Simulation summary

HSE06 gives a neutral hydrogen interstitial (H<sub>i</sub>) in Cd<sub>4</sub>HgTe<sub>6</sub>Zn [Cm] (36-atom cell) a calculated largest gap near E<sub>F</sub> of 1.075 eV and a calculated energy of the lowest unoccupied state relative to the highest occupied state of 0.000 eV.

HISS gives a magnesium dopant on a copper site (Mg<sub>Cu</sub>) in Ba<sub>2</sub>CuFO<sub>2</sub> [R-3m] (1 in 7) a calculated largest gap near E<sub>F</sub> of 3.091 eV, a calculated energy of the lowest unoccupied state relative to the highest occupied state of 0.710 eV, a M<sub>tot</sub> per cell of 1 Bohr magnetons and a largest on-site spin moment of 0.045 Bohr magnetons.

HSE06@PBE gives a selenium dopant on a bromine site (Se<sub>Br</sub>) in BeBr<sub>2</sub> [Ibam] (25% Se) a calculated largest gap near E<sub>F</sub> of 3.547 eV, a calculated energy of the lowest unoccupied state relative to the highest occupied state of 1.556 eV, a M<sub>tot</sub> per cell of 1 Bohr magnetons and a largest on-site spin moment of 0.338 Bohr magnetons.

sX-LDA gives a cesium dopant on a potassium site (Cs<sub>K</sub>) in rinneite (Cl<sub>6</sub>FeK<sub>3</sub>Na) (1 in 12) (remark: doubtful: the cells may differ in a second way, such as a distortion that only some of them made, so their differences needn't come from the stated change) a calculated largest gap near E<sub>F</sub> of 3.755 eV and a calculated energy of the lowest unoccupied state relative to the highest occupied state of 3.755 eV.

optB88-vdW predicts that a tellurium dopant on a phosphorus site (Te<sub>P</sub>) in HfP<sub>2</sub>S<sub>6</sub> [Fdd2] (1 in 8) has a calculated largest gap near E<sub>F</sub> of 1.192 eV and a calculated energy of the lowest unoccupied state relative to the highest occupied state of 0.353 eV.

HSE06 gives a selenium dopant on a bromine site (Se<sub>Br</sub>) (site 2 of 5) in Br<sub>9</sub>CsHf<sub>2</sub> [P2/c] (1 in 36) a calculated largest gap near E<sub>F</sub> of 1.745 eV, a calculated energy of the lowest unoccupied state relative to the highest occupied state of 1.744 eV, a M<sub>tot</sub> per cell of 1 Bohr magnetons and a largest on-site spin moment of 0.604 Bohr magnetons.

HSE06 predicts that LaBiO3 [P21/c] has a calculated largest gap near E<sub>F</sub> of 2.825 eV and a calculated energy of the lowest unoccupied state relative to the highest occupied state of 2.825 eV.

PBEsol+D3(BJ) gives a phosphorus dopant on a sulfur site (P<sub>S</sub>) in ordered Mg<sub>0.25</sub>Cd<sub>0.75</sub>S<sub>0.25</sub>Te<sub>0.75</sub> [P3m1] (1 in 4) a calculated largest gap near E<sub>F</sub> of 0.831 eV and a calculated energy of the lowest unoccupied state relative to the highest occupied state of 0.000 eV.

HSE06 predicts that an indium dopant on a magnesium site (In<sub>Mg</sub>) in wolframite-type MgO<sub>4</sub>W [P2/c] (1 in 4) has a calculated largest gap near E<sub>F</sub> of 4.399 eV and a calculated energy of the lowest unoccupied state relative to the highest occupied state of 0.000 eV. Measurements on undoped MgO4W (wolframite, P2/c) find a band gap of 4.06 eV (direct, optical absorption).

AM05 gives B substituting for Si (site 3 of 6) in GeSi3 [P3m1] (1 in 24) a calculated largest gap near E<sub>F</sub> of 0.224 eV and a calculated energy of the lowest unoccupied state relative to the highest occupied state of 0.000 eV.

r2SCAN+D4 predicts that a nitrogen dopant on an oxygen site (N<sub>O</sub>) in CaLa<sub>2</sub>O<sub>4</sub> [Fd-3m] (1 in 32) has a calculated largest gap near E<sub>F</sub> of 3.062 eV.

HSE06 predicts that a sulfur dopant on an oxygen site (S<sub>O</sub>) (site 3 of 3) in O<sub>5</sub>Ta<sub>2</sub> [Cmmm] (1 in 30) has a calculated largest gap near E<sub>F</sub> of 2.785 eV and a calculated energy of the lowest unoccupied state relative to the highest occupied state of 2.785 eV. Experiment gives O5Ta2 (phase not stated) a band gap of 4.0 eV (n-type).

HSE06 gives a lead dopant on a copper site (Pb<sub>Cu</sub>) in CuKS [Pnma] (1 in 8) a calculated largest gap near E<sub>F</sub> of 1.149 eV, a calculated energy of the lowest unoccupied state relative to the highest occupied state of 0.804 eV, a M<sub>tot</sub> per cell of 1 Bohr magnetons and a largest on-site spin moment of 0.198 Bohr magnetons.

DD-RSH-CAM gives a neutral barium vacancy (V<sub>Ba</sub>) in BaH<sub>4</sub>O<sub>4</sub>P<sub>2</sub> [P2/c] (44-atom cell) a calculated largest gap near E<sub>F</sub> of 7.072 eV and a calculated energy of the lowest unoccupied state relative to the highest occupied state of 0.878 eV.

OFR2 gives a neutral Cu interstitial in RbAuC2 [P4/mmm] (32-atom cell) a calculated largest gap near E<sub>F</sub> of 1.563 eV and a calculated energy of the lowest unoccupied state relative to the highest occupied state of 0.000 eV.

PBEsol gives a neutral cesium antisite on the rubidium site (Cs<sub>Rb</sub>) in CsHgRbSn [Amm2] (32-atom cell) a calculated largest gap near E<sub>F</sub> of 0.242 eV and a calculated energy of the lowest unoccupied state relative to the highest occupied state of 0.242 eV.

HSE06 predicts that a neutral aluminum antisite on the boron site (Al<sub>B</sub>) (next to 1 P) in Al<sub>3</sub>As<sub>2</sub>B<sub>2</sub>P<sub>3</sub> [R3m] (70-atom cell) has a calculated largest gap near E<sub>F</sub> of 1.179 eV and a calculated energy of the lowest unoccupied state relative to the highest occupied state of 1.179 eV.

DD-RSH-CAM gives a neutral Ga-on-In antisite in InGa3N4 [Pmm2] (32-atom cell) a calculated largest gap near E<sub>F</sub> of 2.456 eV and a calculated energy of the lowest unoccupied state relative to the highest occupied state of 2.456 eV. Experiment gives InGa3N4 (alloy, P63mc) a band gap of 2.55 eV (film, 105 nm, 295 K, optical transmission).

DSH predicts that a boron dopant on a germanium site (B<sub>Ge</sub>) in spinel GeNi<sub>2</sub>O<sub>4</sub> (1 in 4) has a calculated largest gap near E<sub>F</sub> of 3.638 eV, a calculated energy of the lowest unoccupied state relative to the highest occupied state of 0.000 eV, a M<sub>tot</sub> per cell of 17 Bohr magnetons and a largest on-site spin moment of 1.836 Bohr magnetons.

rev-vdW-DF2 predicts that a neutral silicon antisite on the tin site (Si<sub>Sn</sub>) in CdO<sub>5</sub>SiSn [C2/c] (48-atom cell) has a calculated largest gap near E<sub>F</sub> of 2.142 eV and a calculated energy of the lowest unoccupied state relative to the highest occupied state of 2.142 eV.

r2SCAN+rVV10 predicts that Co substituting for In in CuAu-ordered CuInS2 [P-4m2] (1 in 8) (remark: doubtful: the moment doesn't fit the electron count, so bands are partly filled on this k-mesh) has a calculated largest gap near E<sub>F</sub> of 0.502 eV and a calculated energy of the lowest unoccupied state relative to the highest occupied state of 0.000 eV. Experimentally, undoped CuInS2 (I-42d) has a band gap of 1.53 eV (bulk).

HSE06 predicts that an oxygen dopant on a nitrogen site (O<sub>N</sub>) (site 2 of 8) in Ge<sub>3</sub>In<sub>2</sub>N<sub>8</sub>Zn<sub>3</sub> [Pm] (1 in 16) has a calculated largest gap near E<sub>F</sub> of 0.873 eV and a calculated energy of the lowest unoccupied state relative to the highest occupied state of 0.000 eV.

HSE06 predicts that a phosphorus dopant on a sulfur site (P<sub>S</sub>) in Cu<sub>2</sub>GeS<sub>2</sub>Te [Imm2] (1 in 10) has a calculated largest gap near E<sub>F</sub> of 0.864 eV and a calculated energy of the lowest unoccupied state relative to the highest occupied state of 0.000 eV.

PBEsol gives a carbon dopant on a nitrogen site (C<sub>N</sub>) (site 5 of 6) in Al<sub>5</sub>GaN<sub>6</sub> [P3m1] (5.56% C) (remark: doubtful: the moment doesn't fit the electron count, so bands are partly filled on this k-mesh) a calculated largest gap near E<sub>F</sub> of 3.112 eV and a calculated energy of the lowest unoccupied state relative to the highest occupied state of 0.000 eV.